r2SCAN+rVV10 predicts that orthorhombic BiFe2SbO8 (space group Immm) (remark: not the ground state) has a volume of 11.5 A^3/atom.
r2SCAN gives trigonal HgLaRbBr6 (space group P312) (pressure: 1 GPa) a volume of 37.2 A^3/atom.
vdW-DF3-opt1 predicts that Ca3InN (space group Pm-3m) has a volume of 23.1 A^3/atom.
HISS predicts that GaSc4N5 (space group I-4) has a volume of 13.7 A^3/atom.
MS-PBEl predicts that Sc3AlN (space group P63/mmc) has a volume of 18.2 A^3/atom.
r2SCAN predicts that tetragonal Sn4NiCo (space group P4/mmm) has a volume of 19.6 A^3/atom.
PBEsol gives tetragonal SnSiO4 (space group I-4) (ε_biax = +4.5% in the (001) plane) a volume of 18.7 A^3/atom.
HSE06+D3 predicts that hexagonal YHBrI (space group P63mc) has a volume of 24.8 A^3/atom.
PET-OMat-S (machine-learned potential) predicts that C15 Cr2Nb (-1.2% [110] uniaxial strain) has a volume of 14.0 A^3/atom. Measurements on unstrained Cr2Nb (Fd-3m) find a volume of 14.13 Å³/atom (diffraction).
r2SCAN gives monoclinic TiZrSr2O6 (space group C2/m) (ε_biax = +0.8% in the (001) plane) a volume of 13.0 A^3/atom.
PBEsol predicts that Ti3Ni2Zn3 (space group P-62m) has a volume of 14.0 A^3/atom.
r2SCAN gives MoRu3Al2 (space group Cmmm) a volume of 13.8 A^3/atom.